Simulation summary

formula	space group	case	theory	remark	result	experiment
tetragonal Sc3CoIn2	P4/mmm	-	r²SCAN	-	bulk modulus 80 GPa	-
MgIn2S4	Fd-3m	-	r²SCAN	-	formation energy -1.05 eV/atom	-
orthorhombic Sc6Ni5Ru	Cmmm	-	r²SCAN	-	formation energy -0.50 eV/atom	-
LaZrRh	P4/nmm	-	r²SCAN+rVV10	-	crystallographic density D_x 7.55 g/cm³; E_hull (compound itself excluded from the hull) -11 meV atom⁻¹; cohesion energy 5.95 eV/atom; total DOS at the Fermi energy 0.95 per eV per atom	-
GaAl4As5	Imm2	-	r²SCAN	-	net spin moment 0.00 Bohr magnetons per atom	-
rhombohedral SrAcRh	R-3m	-	rev-vdW-DF2	-	mean atomic volume 35.7 Å³/atom	-
tetragonal Sc2AgAl	P4/mmm	(110)-oriented surface	r²SCAN+rVV10	-	work function 3.79 eV	-
tetragonal MgHg4Se5	I-4m2	-	r²SCAN+rVV10	-	net spin moment 0.00 Bohr magnetons per atom	-
monoclinic K2Ag4In3	C2/m	(203)-oriented surface	r²SCAN	-	surface energy σ 0.42 J/m^2	-
monoclinic SrLaMnTaO6	P21	-	r²SCAN	-	modulus of elasticity in shear 65 GPa; modulus of elasticity 169 GPa	-
Ba2Mn2As2O	C2/m	(111) surface	r²SCAN	-	surface energy σ 0.61 J/m^2	-
beta-Nb2N	-	(10-11)-oriented surface	r²SCAN	-	surface energy σ 2.82 J/m^2	-
orthorhombic Y2FeC2	Pnma	-	r²SCAN+rVV10	-	crystallographic density D_x 5.59 g/cm³; E_hull (compound itself excluded from the hull) 77 meV atom⁻¹; cohesion energy 6.11 eV/atom; total DOS at the Fermi energy 0.31 per eV per atom	-
α-NaFeO2-type SrHfN2	-	-	an optimally tuned hybrid (PBE-based, with a spin-orbit correction)	-	calculated energy difference ΔE_g between the smallest direct and fundamental band gaps using the optimally tuned (OT) hybrid 0.61 eV	-
pyrite-type RuTe2	-	(100)-oriented surface	r²SCAN+rVV10	-	ionisation energy 5.08 eV	-
monoclinic Ca3Be2Si4	C2/m	-	r²SCAN	-	mean atomic volume 19.4 Å³/atom	-
orthorhombic Ag2HgSiSeS3	Pmn21	-	r²SCAN+rVV10	-	formation energy -0.38 eV/atom	-
alpha-RbN3	-	-	r²SCAN	-	formation energy -0.18 eV/atom	formation enthalpy -0.29 kJ/mol, or -0.000751 eV/atom
Pd	Fm-3m	no spin	r²SCAN	-	formation energy 0.01 eV/atom	-
orthorhombic MnAl6	Cmcm	-	r²SCAN	-	modulus of elasticity in shear 69 GPa; modulus of elasticity 165 GPa	-
Co2VGa	Fm-3m	-	r²SCAN, from the Fermi surface	-	mean intraband plasma frequency 2.81 eV	-
In2SbSe	P4/mmm	-	r²SCAN+rVV10	-	net spin moment 0.00 Bohr magnetons per atom	-
tetragonal ThFe2Ge2	I4/mmm	double counting: fixed, kelvin: 600	r²SCAN+DMFT at 600 K with a fixed double counting, paramagnetic	-	PM-state E_gap (DMFT) 0.0 eV; largest PM-state long-lived site magnetic moment along one axis calculated with DMFT 0.67 μ_B; largest single-axis instantaneous local moment from dynamical mean-field theory 1.91 μ_B	-
orthorhombic HfGe2O6	Pbcn	-	HSEsol	-	calculated electronic band gap 5.14 eV	-
nadorite (PbSbO2Cl)	-	(130)-oriented surface	r²SCAN+rVV10	about 0.9 eV more on a face of like energy	semilocal electron affinity χ = E_vac − E_C 3.37 eV; IE (semilocal DFT) 5.66 eV	-
tetragonal CaAlBi	P4/nmm	-	r²SCAN+rVV10	-	formation energy -0.27 eV/atom	-
orthorhombic ScMg2In3	Cmmm	(131)-oriented surface, slab: large	RPBE	-	energy of chlorine adsorption with the revised Perdew–Burke–Ernzerhof (RPBE) functional -1.84 eV; RPBE E_ad(OH) -1.46 eV; E_ads(Cl) − E_ads(OH) (RPBE) -0.385 eV	-
monoclinic SrYF5	C2/c	-	an estimate of Ce³⁺'s light (PBEsol ΔSCF and a learned potential's force constants, scaled to measurement)	-	est. Ce(III) 5d-to-4f transition energy in emission 3.59 eV	-
orthorhombic AgCdGaTe3	C2221	(130)-oriented surface	r²SCAN+rVV10	-	surface energy σ 0.39 J/m^2	-
LiBeP	P4/nmm	-	HSE06	-	net spin moment 0.00 Bohr magnetons per atom	-
beta-NaFeO2-type ZnGeN2	-	-	an optimally tuned hybrid with spin-orbit coupling	-	calculated electronic band gap 3.58 eV	band gap 3.3 eV (approximate value)
orthorhombic In2GeSe4	I222	neutral vacant selenium site	r²SCAN+rVV10	-	ΔM_tot per vacancy 0.00 μ_B	-